crystal & space group & case & experiment & method & remark & result \\
\hline
As3GaIn3Sb & Amm2, #38 & ε_biax = +3.6% in the (100) plane & - & hybrid DFT (HSE06) & - & mean atomic volume 30.1 Å3/atom \\
As3Ga5N2 & R3m, #160 & - & - & HISS & - & computed band gap 0.00 eV \\
Ni5Al3 intermetallic & Cmmm, #65 & ε_biax = +3% in the (010) plane & - & CHGNet 0.3.0 (machine-learned potential) & doubtful: it relaxed to a cell whose proportions differ from the given one's by over 8% & mean atomic volume 11.9 Å3/atom \\
Hg2Pd3 & C2/m & - & - & hybrid DFT (HSE06) & - & mean atomic volume 17.0 Å3/atom \\
lithium copper germanide LiCu2Ge & Fm-3m, #225 & - & a = 5.892 Å (diffraction) & DFT (r2SCAN) & - & cell parameter a 5.834 angstrom; ρ 6.912 g/cm³; average nearest-neighbor distance 2.526 angstrom \\
indium aluminum nitride InAl4N5 & I-4m2, #119 & - & - & hybrid DFT (HSE06) & - & mean atomic volume 11.3 Å3/atom \\
lead zinc tin telluride Pb2ZnSnTe4 & R-3m, #166 & in the unit cell of Pb2CdSnTe4 & - & DFT (r2SCAN) & without LO-TO splitting & top zone-centre optical mode 126 cm^-1 \\
BaAu intermetallic & P6_3/mmc, #194 & - & BaAu (Pnma): volume = 32.83 Å³/atom (diffraction) & hybrid DFT (HSE06) & - & mean atomic volume 41.9 Å3/atom \\
S5SeSn4 & Pm, #6 & - & - & rVV10 & - & computed band gap 0.00 eV \\
strontium calcium lead telluride Sr2CaPbTe4 & P2/m, #10 & - & - & DFT-PBEsol & - & formation energy -1.36 eV atom⁻¹ \\
Sc2RuAg2 intermetallic & I4/mmm, #139 & - & - & DFT-PBEsol & - & lowest ω_opt(Γ) (< 0 if imaginary) 108.7 cm^-1 \\
HfScZnGa intermetallic & I-4m2, #119 & in the unit cell of HfTiZnGa & - & PET-OMAD-S (machine-learned potential) & without LO-TO splitting & top zone-centre optical mode 279 cm^-1 \\
NaBaBi intermetallic & F-43m, #216 & - & - & MS2 & doubtful & hole conductivity effective mass (directional harmonic mean) 0.985 mₑ \\
AgLiMgSe4Ti & I-4, #82 & - & - & PET-MAD-S 1.6 (machine-learned potential) & - & bulk modulus 40 GPa \\
TiIrCu4 & F-43m & - & - & PET-MAD-S 1.6 (machine-learned potential) & - & G_Hill 88.14 GPa; Young's modulus (Voigt–Reuss–Hill average) 227.9 GPa; second-order elastic constant C11 313.8 GPa; second-order elastic constant C12 118.6 GPa; second-order elastic constant C44 82.35 GPa; Poisson's ratio (Hill) 0.293 \\
TaZrCrMo3 intermetallic & R3m, #160 & - & - & DFT-PBEsol & - & second-order elastic constant C33 303.6 GPa; second-order elastic constant C44 57.23 GPa; Poisson's ratio (Hill) 0.369; longitudinal sound velocity vl (polycrystalline) 5.499 km s⁻¹; polycrystalline transverse sound velocity 2.509 km s⁻¹; θD^el 331.2 K \\
K2Tl3InBr6 & C2 & +1.5% biaxial strain in the (001) plane, other dimensions held & - & DFT (r2SCAN) & - & strain energy 1.931 meV/atom; mean in-plane stress (negative in compression) 0.543 GPa \\
palladium nickel silicide PdNiSi2 & Pmc2_1, #26 & - & - & r2SCAN+SOC & - & density of states within about 0.2 eV of the Fermi energy 0.237 states/eV per atom \\
MgNbZnNi intermetallic & F-43m, #216 & - & - & hybrid DFT (HSE06) & - & density of states within about 0.2 eV of the Fermi energy 0.495 states/eV per atom; average electron speed at the Fermi level 4.251 10⁵ m/s \\
Ta10CoCu intermetallic & C2/m, #12 & - & - & EAM (force field) & - & polycrystalline transverse sound velocity 1.833 km s⁻¹; θD^el 238.9 K \\
Al2Se3 (dialuminum triselenide) & Cc, #9 & ε_biax = +1% in the (001) plane & - & PET-MAD-S 1.6 (machine-learned potential) & - & strain energy 0.977 meV/atom; mean in-plane stress (negative in compression) 0.615 GPa \\
chalcopyrite cadmium tin diarsenide & I-42d, #122 & - & transverse speed of sound = 2.06 km/s, Debye temperature = 234.4 K (T to 0 K) & DFT-PBEsol & - & second-order elastic constant C44 31.73 GPa; highest Gamma-point phonon wavenumber of the calculated cell 222.9 cm^-1; Poisson's ratio (Hill) 0.310; longitudinal sound velocity vl (polycrystalline) 3.920 km s⁻¹; polycrystalline transverse sound velocity 2.056 km s⁻¹; θD^el 225.4 K \\
Ga2S2Te & I4_1md, #109 & uniaxial [100] strain of -3% & - & DFT (r2SCAN) & - & εs 8.5 \\
Pt3S4Se2SnTe2 & P1, #1 & - & - & HSE06+D3(BJ) & - & computed band gap 0.00 eV \\